How well do first-principles methods describe CaIn2P2 (P63/mmc)?

Lattice constant c: calculated: DFT-PBEsol 17.28 Å | expt.: 17.408 Å (90 K, diffraction)
Lattice constant a: calculated: DFT-PBEsol 4.015 Å | expt.: 4.022 Å (single crystal, 90 K, single-crystal X-ray diffraction)
Volume: calculated: hybrid DFT (HSE06) 24.77 Å³/atom; HSEsol 24.06 Å³/atom; DFT (r2SCAN) 24.81 Å³/atom; DFT-PBEsol 24.13 Å³/atom; RPBE 26.32 Å³/atom; r2SCAN+rVV10 24.51 Å³/atom; HSE06+D3 23.6 Å³/atom; DFT-PBE 25.29 Å³/atom; PET-MAD-S 1.6 (machine-learned potential) 24.9 Å³/atom; SevenNet-0+D3(BJ) (machine-learned potential) 24.44 Å³/atom | expt.: 24.39 Å³/atom (90 K, diffraction)